{"compound": "Ni1 Pt1", "space_group": "No. 3", "system": "+1.6% [001] uniaxial strain", "method": "MEAM (force field)", "strain-induced change in total energy [meV per atom]": 2.198, "uniaxial tensile stress (negative in compression) [GPa]": 3.338}
{"compound": "zinc-blende SiGe", "system": "(001) in-plane biaxial strain of -0.75%", "method": "Tersoff (force field)", "strain-induced change in total energy [meV per atom]": 1.158, "mean in-plane normal stress in the tension-positive convention [GPa]": -1.171}
{"compound": "K1 La1 Mo1 O4", "space_group": "No. 129", "method": "AM05+U", "magnetic moment per atom [μB per atom]": 0.27}
{"compound": "rock-salt potassium chloride", "method": "CHGNet 0.3.0 (machine-learned potential)", "volume per atom [Å³/atom]": 32.4, "measured": "volume 31.08 Å³/atom (298 K, diffraction)"}
{"compound": "Ge1 O8 Si3", "space_group": "No. 12", "system": "(010) in-plane biaxial strain of +1%", "method": "DFT (PBE)", "m_e* [m0]": 0.41}
{"compound": "Hf2 Nb1 O9 Sr3", "space_group": "No. 123", "method": "DFT (PBEsol)", "remark": "doubtful", "density of states N(E) averaged over approximately E_F ± 0.4 eV [states/eV per atom]": 0.148}
{"compound": "bismuth antimonide (BiSb)", "space_group": "No. 160", "method": "MACE-MPA-0 (machine-learned potential)", "remark": "doubtful: it relaxed to a cell whose proportions differ from the given one's by over 8%", "volume per atom [Å³/atom]": 34.8}
{"compound": "TiMo7", "space_group": "P2/m", "method": "r2SCAN meta-GGA", "volume per atom [Å³/atom]": 15.7}
{"compound": "In2 P1 Sb1", "space_group": "No. 156", "system": "(0001) in-plane biaxial strain of -1%", "method": "MACE-MPA-0 (machine-learned potential)", "volume per atom [Å³/atom]": 30.7}
{"compound": "HgCd3S2Te2", "space_group": "P3m1", "method": "Stillinger-Weber (force field)", "bulk modulus B_0 [GPa]": 50}
{"compound": "Nb2 Pt1 Se8 Sn1", "space_group": "No. 156", "method": "PET-OMat-S (machine-learned potential)", "remark": "doubtful: it includes the strain energy of another functional's geometry", "formation energy [eV per atom]": -0.54}
{"compound": "Co1 Mn1 Ni1 Pt1", "space_group": "No. 47", "system": "(100) biaxial strain, ε_∥ = -2.25%, ε_⊥ = 0", "method": "DFT (PBEsol)", "remark": "doubtful", "magnetic moment per atom [μB per atom]": 1.04}